Task: estimate the r2SCAN result for CoP2O6 in P-31m (on the lattice of CoAs2O6).
Answer: bulk modulus 102 GPa

Q: What does HSE06 give for MoFeGa in I4mm (remark: doubtful)?
A: The bulk modulus is 232 GPa.

Q: What does PET-MAD-S 1.6 (machine-learned potential) give for WMo2NbO8 in P2/m?
A: The bulk modulus is 258 GPa.

In experiments on CO2 (Pa-3), the bulk modulus is 8 GPa (from measured speeds of sound).
Task: estimate the HSE06+D3 result for CO2 in R-3m.
Answer: bulk modulus 6 GPa

Task: estimate the PET-OMat-S (machine-learned potential) result for CaPtP6 in C2/m (at the lattice parameters of SrPtP6).
Answer: bulk modulus 36 GPa

Task: estimate the PBEsol result for MnAlB in C2/m.
Answer: bulk modulus 197 GPa

Q: What does r2SCAN give for TiRhCoTl in F-43m?
A: The bulk modulus is 162 GPa.

Q: What does PET-OMat-S (machine-learned potential) give for Y5CoAg4 in P4/mmm?
A: The bulk modulus is 68 GPa.

Q: What does PET-OMat-S (machine-learned potential) give for GeTe2 in Pa-3?
A: The bulk modulus is 31 GPa.

Task: estimate the MACE-MPA-0 (machine-learned potential) result for PdPt2Si4 in R-3m.
Answer: bulk modulus 152 GPa

Q: What does PBEsol give for Zr2WAl in P4/mmm (at the lattice parameters of Ti2WAl)?
A: The bulk modulus is 247 GPa.

Q: What does r2SCAN give for CsNO2 in P3_121?
A: The bulk modulus is 19 GPa.

Task: estimate the MACE-MPA-0 (machine-learned potential) result for Ti3Mo2Al in P4/mmm.
Answer: bulk modulus 144 GPa

Task: estimate the r2SCAN result for Cr3Pt5 in P4/mmm.
Answer: bulk modulus 204 GPa

Q: What does PBEsol give for Hg2TlAlCl4 in Cm?
A: The bulk modulus is 9 GPa.

Task: estimate the PBEsol result for AlInCr2O8 in P-3m1.
Answer: bulk modulus 48 GPa

Measurements on PuTe (Fm-3m) find a bulk modulus of 34 GPa (high-pressure X-ray diffraction).
Q: What does LDA give for PuTe in Pm-3m?
A: The bulk modulus is 77 GPa.

Task: estimate the HSE06 result for InAl4Sb2As3 in I-4m2.
Answer: bulk modulus 63 GPa

Q: What does PBEsol give for TaCo2B4 in Immm?
A: The bulk modulus is 317 GPa.

Q: What does MACE-MPA-0 (machine-learned potential) give for ZrFeRhTl in F-43m?
A: The bulk modulus is 136 GPa.

Task: estimate the PET-OMat-S (machine-learned potential) result for SrAuP in P6_3/mmc.
Answer: bulk modulus 65 GPa

Task: estimate the PET-OMat-S (machine-learned potential) result for Rh8AgAu in P2/m.
Answer: bulk modulus 205 GPa

Task: estimate the MACE-MPA-0+D3(BJ) (machine-learned potential) result for BaSrCa2Bi2O in I4mm.
Answer: bulk modulus 44 GPa

Task: estimate the SevenNet-0 (machine-learned potential) result for Lu2Pt2In in P4/mbm (at the lattice parameters of Y2Pt2In).
Answer: bulk modulus 82 GPa

Task: estimate the Stillinger-Weber (force field) result for Cd3Zn3Se5Te in P3m1.
Answer: bulk modulus 60 GPa

Q: What does PET-MAD-S 1.6 (machine-learned potential) give for CsSnH in P2_1/m?
A: The bulk modulus is 12 GPa.

Q: What does r2SCAN give for HfZrZn12In2 in I4/mmm (at the lattice parameters of HfZrPd12In2)?
A: The bulk modulus is 105 GPa.

Q: What does PBEsol give for ZrFe4Al8 in I4/mmm (at p = 5 GPa)?
A: The bulk modulus is 166 GPa.

Task: estimate the PBEsol result for CaAuLi3 in I4mm.
Answer: bulk modulus 22 GPa

Task: estimate the MACE-MPA-0+D3(BJ) (machine-learned potential) result for TeAsCl in P3m1.
Answer: bulk modulus 24 GPa

Q: What does PBEsol give for MnCoGe in I4mm?
A: The bulk modulus is 172 GPa.

Q: What does r2SCAN give for Li3MgRh4Zn4 in Cm?
A: The bulk modulus is 110 GPa.